{"formula": "Sc₆WO₁₂", "sg": "R3̄", "case": "(0001) plane strained biaxially by -1.2%", "xc": "DFT-HSE06", "a-axis length [Å]": 9.145, "c [Å]": 8.817, "density ρ [g/cm3]": 5.036, "average nearest-neighbor distance ⟨d_NN⟩ [Å]": 1.982, "shortest O–X distance (X in the first shell) [Å]": 1.912, "longest O–neighbour distance in the first coordination sphere [Å]": 2.199, "measured": "unstrained Sc6WO12 (R-3): a = 9.326, c = 8.826 Å (diffraction)"}
{"formula": "YRh₂B₂C", "sg": "I4/mmm", "xc": "DFT-HSE06", "density of states within about 0.2 eV of the Fermi energy [states/eV per atom]": 0.217}